{"compound": "VRh", "space_group": "P4/mmm", "system": "lattice parameters set to VPt values", "method": "PBEsol", "average DOS within approximately ±0.2 eV of the Fermi level [states/eV per atom]": 1.211, "mean carrier speed at the Fermi energy [10⁵ m/s]": 4.334, "largest local spin magnetic moment μ_spin [μB]": 0.000}
{"compound": "T′-lanthanum cuprate", "system": "-2.25% (100) biaxial strain, out-of-plane dimension fixed", "method": "HSE06", "wavenumber of the lowest-lying optical phonon at the Brillouin zone centre (negative if imaginary) [cm^-1]": 134.0}
{"compound": "La₄Ti₃O₁₂", "space_group": "R-3", "system": "(11-20) biaxial strain, ε = +1.2%", "method": "PET-OMat-S (machine-learned potential)", "strain-induced change in total energy [meV per atom]": 2.847, "average in-plane stress (tensile positive) [GPa]": 2.926}
{"compound": "MoIr", "space_group": "P4/mmm", "method": "PBEsol+SOC", "volume [Å³/atom]": 14.5, "observed": "MoIr (Pmma): volume = 14.64 Å³/atom (diffraction)"}
{"compound": "BaSrAg₄S₄", "space_group": "C2/m", "method": "PBEsol", "speed of sound (longitudinal, polycrystalline) [km/s]": 4.002, "shear sound speed (polycrystalline) [km/s]": 1.979, "Debye characteristic temperature from elastic data [K]": 235.7}
{"compound": "ZrTiSnSe6", "space_group": "P3m1", "method": "rVV10", "volume [Å³/atom]": 25.3}
{"compound": "α-zinc pyrovanadate", "method": "r2SCAN", "remark": "without LO-TO splitting", "ω_max(Γ) [cm^-1]": 980}
{"compound": "Ni₂In₃", "space_group": "P-3m1", "system": "ε_[11-20] = -1.6%, uniaxial", "method": "mBEEF", "average DOS within approximately ±0.2 eV of the Fermi level [states/eV per atom]": 0.308}
{"compound": "Au₂AgZn", "space_group": "P4/mmm", "system": "P = 4 GPa", "method": "r2SCAN", "relative volume change [%]": -2.825}
{"compound": "SrTiIr", "space_group": "P4/nmm", "method": "PET-OMAD-S (machine-learned potential)", "remark": "doubtful: it relaxed to a cell whose proportions differ from the given one's by over 8%", "ΔEf [eV atom⁻¹]": -0.48}
{"compound": "infinite-layer CaCuO₂", "system": "ε_[110] = -1.5%, uniaxial", "method": "PBEsol+DMFT", "maximum PM-phase persistent d-shell moment [μB]": 0.225, "largest equal-time local magnetic moment of any d shell [μB]": 0.789, "ratio of the quasiparticle effective mass to the band mass": 2.014}
{"compound": "In₃GaP₂Sb₂", "space_group": "Cm", "method": "r2SCAN", "volume [Å³/atom]": 28.6}
{"compound": "Au₃NbSe₂Te₂", "space_group": "Cmm2", "method": "HSE06", "calculated minimum vertical band gap [eV]": 1.913, "hole conductivity effective mass (directional harmonic mean) [m0]": 0.343, "G_VRH [GPa]": 17.63, "modulus of elasticity (Hill average) [GPa]": 44.41, "isotropic Poisson ratio (VRH)": 0.260, "speed of sound (longitudinal, polycrystalline) [km/s]": 2.665}
{"compound": "ScYAl₂N₄", "space_group": "P2/m", "method": "PBEsol", "remark": "doubtful", "ε(0)": 37.3}
{"compound": "MgHfO3", "space_group": "R-3", "method": "PBEsol", "elastic tensor component C33 [GPa]": 230.3, "elastic tensor component C44 [GPa]": 71.14, "isotropic Poisson ratio (VRH)": 0.286, "speed of sound (longitudinal, polycrystalline) [km/s]": 5.952, "shear sound speed (polycrystalline) [km/s]": 3.257, "Debye characteristic temperature from elastic data [K]": 480.1}
{"compound": "Sr₂CdPbS₄", "space_group": "P2/m", "method": "PBEsol", "calculated minimum vertical band gap [eV]": 2.065}
{"compound": "RbClF", "space_group": "I4/mmm", "method": "HSE06", "calculated minimum vertical band gap [eV]": 4.815}
{"compound": "Ca₄AlGa₃O₁₀", "space_group": "Fmm2", "method": "LAK", "remark": "doubtful: it includes the strain energy of another functional's geometry", "formation energy referenced to the Fmmm phases of Ca₂Al₂O₅ and Ca₂Ga₂O₅ [meV per atom]": 3.954}
{"compound": "Cd₂ZnSeTeS", "space_group": "Cc", "method": "PBEsol+D3(BJ)", "effective mass of electrons [m0]": 0.10}
{"compound": "HfZrHg₂", "space_group": "P4mm", "method": "MACE-MPA-0 (machine-learned potential)", "ΔEf [eV atom⁻¹]": -0.05}
{"compound": "BaSrAl2Ga2O8", "space_group": "P-3", "system": "+0.5% biaxial strain in the (0001) plane", "method": "TASK", "calculated energy gap [eV]": 5.85}
{"compound": "AcF2I", "space_group": "P-3m1", "system": "-0.8% uniaxial strain along [1-100]", "method": "HSE06+D3(BJ)", "calculated minimum vertical band gap [eV]": 5.308, "strain-induced change in total energy [meV per atom]": 0.418, "uniaxial stress (+ tensile, − compressive) [GPa]": -0.724}
{"compound": "hcp Ar", "space_group": "P63/mmc", "system": "at 4 GPa", "method": "PBEsol+D3(BJ)", "calculated energy gap [eV]": 9.15, "observed": "Ar (solid, Fm-3m) at ambient pressure: band gap = 14.17 eV (exciton absorption spectrum)"}
{"compound": "Y₃Pt₂Ga", "space_group": "P4/mmm", "method": "LDA", "calculated energy gap [eV]": 0.00}